Simulation summary

compound; space group; system; expt.; theory; remark; result
MgAlSi; P4/nmm; -; -; DFT-PBEsol; -; E_form -0.04 eV atom⁻¹
trigonal InGa3Se3S; P3m1, #156; at 3 GPa; -; PBEsol+D3(BJ); -; directionally averaged hole effective mass (harmonic mean) 0.194 m_e
tetragonal SnPbO2; P4mm, #99; -1.5% biaxial strain in the (001) plane; -; PBE+D3(BJ); -; cell volume per atom 18.4 Å3/atom
orthorhombic SnGe; Pmma, #51; +1.6% uniaxial strain along [100]; -; GFN1-xTB (tight binding); -; "ΔE vs. the undeformed cell 1.127 meV per atom; σ (uniaxial, tension positive) 0.567 GPa"
Al3As2Sb; Imm2; +2.4% uniaxial strain along [100], other dimensions held; -; DFT-HSE06; -; theoretical min. direct gap 1.879 eV
monoclinic NaFeO2; C2/m, #12; -1% biaxial strain in the (001) plane; unstrained NaFeO2 (Pna21): volume 13.60 Å³/atom (diffraction); AM05; -; cell volume per atom 10.4 Å3/atom
orthorhombic Ta2O5; Cmmm, #65; +0.5% biaxial strain in the (001) plane; unstrained Ta2O5 (phase not stated): density 8.2 g/cm³ (given as specific gravity); DFT-PBEsol; -; "lattice parameter a 3.865 Å; lattice constant b 13.08 Å; lattice parameter c 3.863 Å; ρ_calc 7.513 g/cm^3; ⟨dNN⟩ 1.943 Å; minimum first-shell coordination distance d_min of Ta 1.912 Å"
tetragonal CuO; P42/mmc, #131; -1.5% uniaxial strain along [001]; unstrained CuO (C2/c): volume 10.11 Å³/atom (diffraction); PET-OMAD-S (machine-learned potential); -; cell volume per atom 10.7 Å3/atom
trigonal GeSn3S3Se5; P3m1, #156; -; -; r2SCAN+rVV10; doubtful: it includes the strain energy of another functional's geometry; E_form -0.39 eV atom⁻¹
tetragonal GaAlP2; P-4m2, #115; -0.8% biaxial strain in the (100) plane; -; DFT-PBEsol; doubtful; effective mass of electrons 0.29 m_e
Cu4SbAs; P4mm; -; -; optB88-vdW; -; cell volume per atom 15.8 Å3/atom
tetragonal ThNi2Ge2; P4/nmm, #129; -; -; DFT-PBEsol; -; E_form -0.79 eV atom⁻¹